MgTiO₃ (magnesium titanate), (0001) film, about 9 Å thick; PBE; computed smallest direct gap 3.711 eV
hexagonal Li3Sb in P63/mmc; r2SCAN; computed smallest direct gap 2.352 eV; vs observed: Li3Sb (Fm-3m): smallest direct gap 3.1 eV (film, optical)
SnGe4Se2Te3 in Cm, (010) surface, 8.2 Å film; PBEsol (remark: doubtful); computed smallest direct gap 0.578 eV
GeSb₂Te₄ (GST124) in R3m, sheet, 1 layer; HSE06; computed smallest direct gap 0.738 eV
AlN (aluminum nitride); r²SCAN+D3(BJ); computed smallest direct gap 5.079 eV; vs observed: band gap 6.2 eV (adamantine, 300 K)
NaBiTe₂(112̄0) surface in R3̄m, 4.5 Å film; HSE06@PBE; computed smallest direct gap 2.276 eV
Al5PAs4 in R3m; HSE06; computed smallest direct gap 2.717 eV
HfZrO₄ (HZO) in I4₁/a, (110) face, 5.4 Å film; HSE06@PBE; computed smallest direct gap 4.760 eV
SnGeSeTe in P2₁/m, sheet, 4 layers; LDA (VWN); computed smallest direct gap 0.609 eV
clinopyroxene magnesium metagermanate(001) surface in C2/c, 10.3 Å film; vdW-DF; computed smallest direct gap 2.093 eV; vs observed: bulk MgGeO3 (Pbca): optical gap 5.68 eV (polycrystal, 295 K, diffuse reflectance)
Ge₄Se₃Te in Cmc2₁, sheet, 2 layers; LDA; computed smallest direct gap 0.693 eV
alpha-tin monosulfide; revPBE; computed smallest direct gap 1.108 eV; vs observed: smallest direct gap 1.3 eV (orthorhombic)
ZrSi₃O₈ in Cmmm; PBEsol; computed smallest direct gap 2.877 eV
HfZrSe₄ in C2/m, sheet, 1 layer; PBE0@PBE; computed smallest direct gap 1.910 eV
Sc₃AlN₄(010) surface in C2/m, 6.2 Å film; PBEsol; computed smallest direct gap 1.277 eV
BiSbSTe2 in C2/m, sheet, 1 layer; PBE+D3(BJ); computed smallest direct gap 1.100 eV
GaSb (gallium antimonide), (110) face, 8.8 Å film; r²SCAN+D4; computed smallest direct gap 1.306 eV; vs observed: bulk GaSb (cubic, F-43m): band gap 0.7 eV (300 K)
CsCdBr₃ (cesium cadmium bromide) in P6₃/mmc, (101̄0) face, 6.6 Å film; HSE06@PBE; computed smallest direct gap 4.330 eV; vs observed: bulk CsCdBr3 (P63/mmc): optical gap 4.1 eV (experimental value quoted from earlier work)
wurtzite zinc selenide(101̄0) surface in P6₃mc, 10.3 Å film; PBEsol; computed smallest direct gap 1.691 eV; vs observed: bulk ZnSe (wurtzite, P63mc): band gap 2.8 eV (0 K, direct)
TaVO₅(100) surface in Pmn2₁, 9.4 Å film; PBE; computed smallest direct gap 1.728 eV
B3 zinc oxide; PBE; computed smallest direct gap 0.658 eV; vs observed: band gap 3.27 eV (zinc blende)
Ge₂N₂O(110) surface in Cmc2₁, 4.9 Å film; HSE06@PBE; computed smallest direct gap 3.481 eV
BaSeS(010) surface in Cc, 9.6 Å film; PBE+D3(BJ); computed smallest direct gap 1.318 eV
Sn₂AsBr in Pmn2₁, sheet, 1 layer; vdW-DF-cx; computed smallest direct gap 0.898 eV